Calculations on tetragonal Ag<sub>6</sub>InSn (space group P4/mmm) (-3% biaxial strain in the (001) plane) with r²SCAN yield a length of lattice vector a of 5.744 angstrom, a c of 4.433 angstrom, a density of 9.999 g/cm3, an average nearest-neighbor distance of 2.864 angstrom, a smallest first-neighbour distance of silver of 2.856 angstrom and a maximum first-shell bond length around silver of 3.014 angstrom.

Measurements on unstrained Mg2Ge (Fm-3m) find a bulk modulus of 54.6 GPa (single crystal, from measured single-crystal elastic constants). Calculations on antifluorite magnesium germanide (space group Fm-3m) (on the lattice of Mg2Si) with GGA-PBEsol yield a bulk modulus B of 57 GPa.

Calculations on CuAl (space group Pm-3m) (on the lattice of RhAl) with GGA-PBE yield a density of states within about 0.2 eV of the Fermi energy of 0.345 states/eV per atom and an average electron speed at the Fermi level of 8.950 10⁵ m/s.

Calculations on Sc2LaAlO6 (space group R3) with MACE-MPA-0 (machine-learned potential) yield a modulus of rigidity (Hill average) of 61.21 GPa, a Young's modulus E in the Hill approximation of 161.3 GPa, a c<sub>11</sub> of 268.9 GPa, a c<sub>12</sub> of 128.3 GPa, a c<sub>13</sub> of 87.00 GPa and a c<sub>33</sub> of 208.0 GPa.

Calculations on ZrSnO4 (space group P-3m1) (+0.75% biaxial strain in the (0001) plane) with LDA yield a calculated E<sub>gap</sub> of 2.1 eV.

With GGA-PBEsol, we obtain for Ag3As (space group P63cm) (+1.5% biaxial strain in the (0001) plane) a strain along the (0001) plane normal of -1.568 %.

With AM05, we obtain for orthorhombic WGeSi (space group Amm2) (+2% uniaxial strain along [010]) a volume of 14 Å³ per atom.

Calculations on monoclinic Ta<sub>3</sub>NbN<sub>4</sub> (space group Cm) with GGA-PBE yield a density of states within about 0.4 eV of the Fermi energy of 0.171 states/eV per atom.

With LDA, we obtain for ScZnInO4 (space group R3m) a calculated E<sub>gap</sub> of 1.7 eV.

Calculations on rhombohedral CdZrN<sub>2</sub> (space group R-3m) with MACE-MPA-0 (machine-learned potential) (remark: without LO-TO splitting) yield a highest phonon wavenumber at q = 0 (without LO–TO splitting) of 563 cm-1.

With vdW-DF-cx, we obtain for Ti2NbN3 (space group Fmmm) a density of states within about 0.4 eV of the Fermi energy of 0.426 states/eV per atom.

With r²SCAN, we obtain for cubic YHF (space group F-43m) (at 8 GPa) (remark: without LO-TO splitting) a highest phonon wavenumber at q = 0 (without LO–TO splitting) of 1053 cm-1.

With GGA-PBEsol, we obtain for a nanosheet of SnO (tin monoxide) a calculated min. direct gap of 2.775 eV.

With GGA-PBE, we obtain for a nanosheet of TeMoO<sub>6</sub> an average nearest-neighbor distance of 1.844 angstrom, a vertical distance between the top and bottom atoms of 6.901 angstrom, a length of lattice vector a of 3.725 angstrom, a b-axis length of 3.762 angstrom and a mean bond length between the Te site and its 5 nearest neighbours of 1.955 angstrom.

With GGA-PBE, we obtain for orthorhombic HfTi<sub>2</sub>TaSi<sub>4</sub> (space group Pmmm) (remark: without LO-TO splitting) a highest phonon wavenumber at q = 0 (without LO–TO splitting) of 369 cm-1.

When Al (Fm-3m) is measured, the volume is 16.60 Å³/atom (diffraction). With r²SCAN, we obtain for dhcp aluminum a volume of 16 Å³ per atom.

With r²SCAN, we obtain for trigonal RuAgCu (space group P3m1) a density of states within about 0.2 eV of the Fermi energy of 0.856 states/eV per atom.

Calculations on Fe2PtNi (space group Pmmm) with EAM (force field) yield a volume of 12 Å³ per atom.

With EAM (force field), we obtain for tetragonal Co<sub>4</sub>Al<sub>3</sub>Fe (space group P4/mmm) (P4/mmm order with 50% unlike pairs) a volume of 13 Å³ per atom.

Calculations on cubic BaSrHfTiO<sub>6</sub> (space group F-43m) with GGA-PBEsol yield a static dielectric constant ε<sub>0</sub> of 99.

Calculations on tetragonal ZrSF<sub>2</sub> (space group P4/mmm) with PET-OMAD-S (machine-learned potential) yield a bulk modulus B of 92 GPa.

Calculations on tetragonal Mn<sub>2</sub>ZnAl (space group P4/mmm) (-1.6% uniaxial strain along [001]) with GGA-PBE yield a density of states within about 0.2 eV of the Fermi energy of 0.686 states/eV per atom, an average electron speed at the Fermi level of 3.613 10⁵ m/s, a spin polarization P close to the Fermi level of -49.21 % and a largest single-site spin moment (m<sub>max</sub>) of 2.537 Bohr magnetons.

Calculations on trigonal WMoSeTe<sub>3</sub> (space group P3m1) (-0.5% biaxial strain in the (0001) plane) with rev-vdW-DF2 yield an E(ε) − E(0) of 0.682 meV per atom and a mean in-plane stress σ<sub>∥</sub> (positive = tensile) of -0.846 GPa.

Calculations on a nanosheet of SbAsN<sub>2</sub> with GGA-PBE yield an ionization potential of 4.9 eV.